Measurements on GaAgTe2 (I-42d) find a band gap of 1.32 eV and a density of 6.05 g/cm³ (chalcopyrite, X-ray). With r2SCANh, we obtain for GaAgTe2 (space group I-42d) a theoretical minimum vertical gap between the valence and conduction bands of 1.29 eV, a density of 5.88 g/cm^3 and an energy above the convex hull of competing phases of -48 meV per atom.
Calculations on Ba3Bi2TeO9 (space group P-3c1) with HSE06 hybrid DFT yield a theoretical minimum vertical gap between the valence and conduction bands of 3.26 eV and a theoretical E_g (with SOC) of 2.22 eV.
With HSE06 hybrid DFT, we obtain for In5P3S3 (space group Cm) a theoretical minimum vertical gap between the valence and conduction bands of 1.81 eV and a theoretical E_g (with SOC) of 1.81 eV.
Calculations on chalcopyrite AlGaAs2 (space group I-42d) with HSE06 hybrid DFT yield a theoretical minimum vertical gap between the valence and conduction bands of 2.07 eV and a theoretical E_g (with SOC) of 1.95 eV.
Calculations on Ca2SF2 (space group P-3m1) with HSE06 hybrid DFT yield a theoretical minimum vertical gap between the valence and conduction bands of 4.80 eV.
With r2SCAN+rVV10, we obtain for α-RbN3 (space group I4/mcm) a theoretical minimum vertical gap between the valence and conduction bands of 4.71 eV.
With r2SCAN meta-GGA, we obtain for NbTaO4 (space group C2/m) a theoretical minimum vertical gap between the valence and conduction bands of 0.63 eV.
When InTlSe2 (I4/mcm) is measured, the smallest direct gap is 1.36 eV (TlSe type, single crystal, forbidden direct transition, extrapolated to zero pressure, optical absorption) and the band gap is 1.12 eV (thermal gap from electrical transport). With HSE06 hybrid DFT, we obtain for TlSe-type InTlSe2 a theoretical minimum vertical gap between the valence and conduction bands of 1.21 eV and a theoretical E_g (with SOC) of 1.00 eV.
Experiment gives Ga2AsP (alloy, F-43m) a band gap of 2.0 eV (300 K). Experiment gives GaP0.5As0.5 (alloy, F-43m) a smallest direct gap of 2.04 eV (polycrystal, 1e+17 carriers per cm³, 300 K, electroreflectance). Calculations on CuPt-ordered Ga2AsP (space group R3m) with HSE06 hybrid DFT yield a theoretical minimum vertical gap between the valence and conduction bands of 1.92 eV and a theoretical E_g (with SOC) of 1.82 eV.
With HSE06 hybrid DFT, we obtain for WMg3O6 (space group P21/c) a theoretical minimum vertical gap between the valence and conduction bands of 4.68 eV and a theoretical E_g (with SOC) of 4.60 eV.
When TiZnO3 (R-3) is measured, the band gap is 3.1 eV. Calculations on ilmenite-type TiZnO3 (space group R-3) with HSE06 hybrid DFT yield a theoretical minimum vertical gap between the valence and conduction bands of 4.79 eV.
Experiment gives SnCdP2 (I-42d) a band gap of 1.2 eV. Calculations on SnCdP2 chalcopyrite with HSE06 hybrid DFT yield a theoretical minimum vertical gap between the valence and conduction bands of 1.14 eV and a theoretical E_g (with SOC) of 1.13 eV.